Computed values

rev-vdW-DF2 run on TaNiTe5 (Cmcm, orthorhombic) (remark: doubtful: it includes the strain energy of another functional's geometry) finished: formation energy from the elements = -0.3 eV per atom
r²SCAN run on FePdSb (P4/nmm) finished: density of states N(E) averaged over approximately EF ± 0.2 eV = 0.654 states/eV per atom, highest spin magnetic moment among all atomic sites = 2.969 μ_B
r²SCAN run on tetragonal Mn3Ga (remark: not the ground state) finished: density of states N(E) averaged over approximately EF ± 0.2 eV = 0.473 states/eV per atom, Fermi-surface average of vF = 2.800 10⁵ m/s, electron spin polarization in an energy window around EF = -39.94 %, Voigt–Reuss–Hill shear modulus = 70.48 GPa, polycrystalline Young's modulus (Hill) = 173.1 GPa, highest spin magnetic moment among all atomic sites = 3.228 μ_B; vs lab value: ordered moment 2 μB (powder, for Mn, neutron diffraction)
PET-OMat-S (machine-learned potential) run on VNi7 (Fm-3m, cubic) (remark: without LO-TO splitting) finished: top zone-centre optical mode = 297 1/cm
MACE-MPA-0 (machine-learned potential) run on W2Pt4CuNi (P4/nmm) finished: Voigt–Reuss–Hill shear modulus = 104.9 GPa, polycrystalline Young's modulus (Hill) = 280.6 GPa, second-order elastic constant C11 = 379.4 GPa, second-order elastic constant C12 = 245.0 GPa, second-order elastic constant C13 = 227.2 GPa, second-order elastic constant C33 = 436.0 GPa
GGA-PBEsol run on SrCu2O2 (I41/amd) finished: minimum optical phonon frequency ω_min at the Γ point (imaginary modes negative) = 51.96 1/cm, ε∞ (isotropic average) = 6.201, orientationally averaged refractive index in the long-wavelength limit = 2.490
GGA-PBEsol run on BaCa3S4 (Cmmm), Imma order finished: E − E(Cmmm ordering) = 0.001 meV/atom
HSE run on Hf5S4 (I4/m, tetragonal) (remark: doubtful) finished: density of states N(E) averaged over approximately EF ± 0.2 eV = 0.301 states/eV per atom
HSE run on lithium hexafluorogermanate (Li2GeF6) (P321, trigonal) (remark: doubtful: it includes the strain energy of another functional's geometry) finished: formation energy from the elements = -2.9 eV per atom
SevenNet-0 (machine-learned potential) run on Ca4Mn3Zn (Pmm2) (remark: doubtful: it relaxed to a cell whose proportions differ from the given one's by over 8%) finished: minimum optical phonon frequency ω_min at the Γ point (imaginary modes negative) = 53.43 1/cm
GGA-PBEsol run on NaVO2 (P2/c) finished: magnetic moment per atom = 0.0 μ_B/atom
GGA-PBEsol run on MnNi7 (Fm-3m, cubic), at 16 gigapascals finished: density of states N(E) averaged over approximately EF ± 0.2 eV = 1.277 states/eV per atom, electron spin polarization in an energy window around EF = -44.32 %, highest spin magnetic moment among all atomic sites = 2.971 μ_B
HSEsol run on Hf2TiS6 (P-31m, trigonal) finished: theoretical lowest direct bandgap = 1.958 eV
PET-OMAD-S (machine-learned potential) run on Ge2CuS3 (P-3m1, trigonal) finished: volume = 17 Å3/atom
HSE06+D3 run on C2H6Cd (P2_1/c, monoclinic), applied [010]–[100] shear of +4.5% finished: theoretical lowest direct bandgap = 4.959 eV, strain-induced change in total energy = 0.277 meV/atom, τ_shear = 0.167 GPa
MACE-MPA-0 (machine-learned potential) run on In2TeS (P4/mmm) finished: volume = 28 Å3/atom
GGA-PBEsol run on Ca2MoO5 (I4mm, tetragonal) finished: harmonic average of the effective mass of holes over crystal directions = 2.297 m₀
r²SCAN run on Co5Pt2 (C2/m, monoclinic) finished: theoretical VBM–CBM gap = 0.0 eV
PET-OMat-S (machine-learned potential) run on V2Cr3 (I4/mmm, tetragonal), under biaxial strain of -3% in the (001) plane, other dimensions fixed finished: strain-induced change in total energy = 38.42 meV/atom, average of the two in-plane principal stresses (tension taken as positive) = -18.25 GPa
N12 run on Cu4Cd2Ge2SeSTe6 (Cm, monoclinic), biaxially strained by +3% in the (001) plane finished: strain-induced change in total energy = 12.62 meV/atom, average of the two in-plane principal stresses (tension taken as positive) = 2.629 GPa
rVV10 run on CH7P7S4 (Pc, monoclinic) finished: volume = 18 Å3/atom
GGA-PBEsol run on Ni6CuGe (P-6m2), +3% uniaxial strain along [1-100] finished: mean strain normal to the load axis = -0.961 %
LDA run on Zr4MoN4 (I4/m, tetragonal), biaxially strained by +1.5% in the (001) plane finished: density of states N(E) averaged over approximately EF ± 0.2 eV = 0.287 states/eV per atom
OFR2 run on Co3Ni4 (R3, rhombohedral), applied [1-100]–[0001] shear of +4.5% finished: magnetic moment per atom = 1.1 μ_B/atom
r²SCAN run on Mo2Ru3IrCo2 (Pmm2), on the lattice of Ta2Ru3IrCo2 finished: mean distance to the closest neighbouring atom = 2.636 Å, average distance from the Mo site to its 12 nearest neighbors = 2.689 Å
r2SCAN+D3(BJ) run on Sc5SeS4 (Immm, orthorhombic) finished: theoretical VBM–CBM gap = 0.0 eV
r²SCAN run on Li2TcF6 (P-3m1, trigonal) finished: volume = 15 Å3/atom
vdW-DF3-opt2 run on Y2NiZnO6 (C2/m, monoclinic) finished: volume = 11 Å3/atom
r²SCAN run on Cu3Te2 (Cmcm, orthorhombic) finished: volume = 19 Å3/atom
PET-OMat-S (machine-learned potential) run on SnMg5Se4Te2 (P3m1, trigonal) finished: volume = 31 Å3/atom
GGA-PBEsol run on Na3TeF (Pm-3m, cubic), biaxially strained by +0.5% in the (001) plane (remark: doubtful) finished: harmonic average of the effective mass of holes over crystal directions = 0.774 m₀
PET-OMAD-S (machine-learned potential) run on Sr2IrPt3In4 (P-4m2), at 6 GPa finished: volume = 21 Å3/atom